1. Ga12FeEr4 (Im-3m, #229): DFT-PBE heat of formation -0.5 eV per atom
2. Pb2Cu5Ag (Amm2, #38): SevenNet-l3i5 (machine-learned potential) heat of formation 0.2 eV per atom
3. PtTe (P63/mmc, #194): DFT-PBEsol heat of formation -0.2 eV per atom
4. ZnPtTaZr (P4mm, #99): DFT-PBE heat of formation -0.3 eV per atom
5. As3AlB2N6 (Amm2, #38): DFT-r2SCAN (remark: doubtful: it includes the strain energy of another functional's geometry) heat of formation 0.1 eV per atom
6. GaTlSSe (P-6m2, #187): PET-OMat-S+D3(BJ) (machine-learned potential) heat of formation -0.4 eV per atom
7. VW3S7Se (P3m1, #156): PBE+D3(BJ) heat of formation -0.9 eV per atom
8. Li2AgF4 (Cmmm): SevenNet-0 (machine-learned potential) heat of formation -2.1 eV per atom
9. InRh2La2 (P4/mbm, #127): PET-OMAD-S (machine-learned potential) heat of formation -0.7 eV per atom
10. ScBN2 (Pmm2): DFT (LDA) (remark: doubtful: it includes the strain energy of another functional's geometry) heat of formation -1.1 eV per atom
11. Ta2LuYO8 (P2, #3): SCAN (remark: doubtful: it includes the strain energy of another functional's geometry) heat of formation -3.6 eV per atom
12. CsW2Se6 (Fd-3m): SevenNet-0 (machine-learned potential) heat of formation -0.3 eV per atom
13. BiInAu4 (P-6m2, #187): DFT-PBEsol heat of formation 0.0 eV per atom
14. AlSb (Pa-3): DFT-PBE heat of formation -0.1 eV per atom; vs expt.: AlSb (F-43m): formation enthalpy = -50.4 kJ/mol
15. Al2GaYN4 (P-42m, #111): DFT-r2SCAN heat of formation -1.2 eV per atom
16. Cu2NCl (C2): DFT-PBEsol heat of formation 0.3 eV per atom